DFT results

compound  space group  system  theory  remark  result  measured
BaSrGeS4  P21/m  -2.4% uniaxial strain along [100], other dimensions held  r²SCAN  doubtful  electron effective mass 0.84 m₀  -
Co3PdTe8  C2/m  +1.6% uniaxial strain along [010]  WC  -  DOS near E_F (about ±0.4 eV) 0.611 states/eV per atom  -
TiCoRhSi  Cmmm  +1% biaxial strain in the (001) plane  r²SCAN  -  lattice constant a 5.545 Å; lattice parameter b 6.764 Å; lattice constant c 10.90 Å; theoretical density 7.726 g/cm³; mean nearest-neighbour (NN) spacing 2.565 Å; d_min(Ti–first shell) 2.536 Å  -
SrPd2GaAl  I-4m2  -  LDA  -  computed E_g 0.00 eV  -
MgHg3S4  R3m  +0.8% biaxial strain in the (0001) plane  evGW0@r2SCAN  -  computed E_g 0.77 eV  -
W2N3  P63/mmc  +1.2% uniaxial strain along [0001]  r2SCAN+D3(BJ)  -  volume 11.2 Å³ per atom  -
Nb2Mo5  I4/mmm  +1.6% uniaxial strain along [110]  r²SCAN  -  DOS near E_F (about ±0.2 eV) 0.507 states/eV per atom; strain energy 2.946 meV atom⁻¹; uniaxial stress σ (positive in tension) 3.632 GPa  -
Sb4Te3  R-3m  -  LDA  -  ΔE_f -0.08 eV/atom  -
Sr2AuAl  Amm2  -  r²SCAN  -  DOS near E_F (about ±0.2 eV) 0.728 states/eV per atom; average band velocity magnitude at E_F 4.087 10⁵ m/s; shear modulus (VRH average) 12.43 GPa; E_Hill 33.28 GPa; polycrystalline Poisson's ratio ν (Hill average) 0.339; speed of sound (longitudinal, polycrystalline) 3.129 km/s  -
Sr2Mg5Si3  P4mm  -  WC  -  ΔE_f -0.30 eV/atom  -
KO3I  P21/m  -  PET-MAD-S 1.6 (machine-learned potential)  -  volume 19.2 Å³ per atom  KO3I (P1): volume 17.78 Å³/atom (diffraction)
Ge2S3H2  R-3  -  r2SCAN+D3(BJ)  -  volume 20.3 Å³ per atom  -
CH3Cl3Sn  Pnma  -  r2SCAN+D3(BJ)  -  electron effective mass 0.74 m₀  -
Rh3Ni  P63/mmc  at 8 GPa  PBEsol  -  volume 12.6 Å³ per atom  -
CaLiGa3  I-4m2  -  sX-LDA  -  DOS near E_F (about ±0.2 eV) 0.314 states/eV per atom  -
K4Au4SnPb  C2  -  PBEsol  -  volume 29.5 Å³ per atom  -